Cr3Si-type V$_{3}$Ge
functional: DFT-LDA
a-axis lattice constant: 4.665 Å
volumetric mass density: 7.375 g/cm^3
avg. NN distance r$_{NN}$: 2.401 Å
minimum first-shell distance around Ge: 2.608 Å
maximum first-shell Ge–neighbour separation r$_{max}$: 2.608 Å
lab value: a = 4.785 Å (polycrystal, X-ray powder diffraction)